| compound | symmetry | system | functional | atomic volume [Å³ per atom] | measured |
|---|---|---|---|---|---|
| HfSiO4 | I41/amd | +1.5% uniaxial strain along [001] | r2SCAN+rVV10 | 11 | unstrained HfSiO4 (I41/amd): volume = 10.73 Å³/atom (diffraction) |
| NbZn | P21/m, No. 11 | - | AM05 | 16 | - |